Simulation summary

Crystal; Symmetry; System; Functional; Remark; Result; measured
CuGaSSe; Cc, no. 9; sulfur-site bromine (Br_{S}), in-plane biaxial strain of +0.75%, (001)-oriented ({001} in the tetragonal setting), 1 of 8 sites doped; vdW-DF-C09; doubtful: it includes the strain energy of another functional's geometry; ΔE_sub 1.43 eV; -
ScGa3In2N6; Pm, no. 6; -; PET-OMat-S (machine-learned potential); -; ΔEf -0.21 eV per atom; -
θ-aluminum oxide; C2/m, no. 12; -; DFT (LDA); -; "calculated widest DOS gap near the Fermi level EF 4.242 eV; calculated energy gap between occupied and unoccupied states 4.242 eV"; band gap = 7.4 eV (θ)
ordered WAl0.5Ga0.5B; C2, no. 5; aluminum-site zinc (Zn_{Al}), 1/5 substitution; DFT-PBE; -; near-Fermi-level density of states (DOS, window half-width ≈ 0.4 eV) 0.208 states/eV per atom; -
CdBiO2Br; P21/m, no. 11; -; MACE-MPA-0 (machine-learned potential); -; average volume per atom 21.7 Å³/atom; -
ordered FeSe0.25S0.75; -; 2D sheet; DFT-PBEsol; doubtful; work function Φ 4.60 eV; -
SnPt2S6; P-31m, no. 162; 2D sheet, thickness 1 layer; PBE+D3(BJ); -; calculated bandgap energy 1.99 eV; -
ferroferric oxide; F-43m, no. 216; iron-site aluminum (Al_{Fe}) (site 1 of 3), 1/12 substitution; DFT-PBEsol; -; "unit-cell parameter a 8.308 Å; mean dopant–neighbour distance over the 6 closest atoms 1.923 Å; change in cell volume per atom -0.459 %"; -
BaAu2PbO4; C2/m, no. 12; (010)-oriented surface, thickness t = 3.8 Å; PW91; -; E_vac − E_VBM 5.24 eV; -
ordered CdS0.5Se0.5; P3m1, no. 156; (11-20)-oriented surface, thickness t = 4.2 Å; MACE-MPA-0 (machine-learned potential); -; E_surf 0.21 J m-2; -
ordered CrSiTe2.5S0.5; -; 2D sheet; DFT-PBE; -; net spin moment 0.60 μB/atom; -
Ga3PAsSb; P3m1, no. 156; (11-20)-oriented surface, thickness t = 4.0 Å; DFT-r2SCAN; -; calculated minimum direct band gap 1.989 eV; -
zinc telluride; I-4m2, no. 119; neutral antisite zinc on the tellurium sublattice (Zn_{Te}), (001)-oriented, in-plane biaxial strain of -1%, supercell size 32 atoms; DFT-PBE; -; "mean radial displacement of the defect's first coordination shell (positive outward) -0.228 Å; maximum displacement of a host atom from its unrelaxed position 0.696 Å"; -
ordered InSe0.75S0.25; C2/m, no. 12; 2D sheet, thickness 1 layer; HSE06@PBE; doubtful; E_vac − E_VBM 6.53 eV; -
LiAuI4; P21/c, no. 14; 2D sheet, thickness 1 layer; PBE+D3(BJ); -; electron affinity χ 5.20 eV; -
Sr2CuO3; Immm; -; DFT-r2SCAN; -; calculated bandgap energy 0.00 eV; band gap = 1.5 eV (single-chain cuprate)
InAlPAs; R3m; (11-20) surface, 8.1 Å film; PBE+rVV10L; -; E_vac − E_VBM 5.32 eV; -
PdPtTe2; P21/m, no. 11; (010)-oriented surface, thickness t = 8.0 Å; DFT-PBEsol; -; near-Fermi-level density of states (DOS, window half-width ≈ 0.2 eV) 0.415 states/eV per atom; -
Y2Te2Se; -; 2D sheet; r2SCAN+D3(BJ)-ATM; -; "calculated widest DOS gap near the Fermi level EF 1.115 eV; calculated energy gap between occupied and unoccupied states 1.115 eV"; -
ordered In0.5Ga0.25Al0.25N; R3m, no. 160; (11-20)-oriented surface, thickness t = 8.3 Å; SCAN; -; calculated bandgap energy 0.87 eV; -
6R-calcium disilicide; -; silicon-site arsenic (As_{Si}) (site 1 of 2), 1/16 substitution; DFT-PBE; doubtful: it includes the strain energy of another functional's geometry; ΔE_sub 0.23 eV; -
Ga3AsSb2; I-4m2; (100) surface, 6.3 Å film; DFT-PBEsol; doubtful; work function Φ 4.64 eV; -
NbMo; I41/amd, no. 141; (110)-oriented surface, thickness t = 4.5 Å; DFT (LDA); -; E_surf 2.90 J m-2; -
TiIrO4; Cmmm, no. 65; -; DFT-PBEsol; -; "unit-cell parameter a 6.406 Å; lattice parameter b 6.441 Å; length of lattice vector c 3.060 Å; ρ 7.998 g/cm³; mean nearest-neighbour distance 1.967 Å; minimum interatomic distance 1.963 Å"; -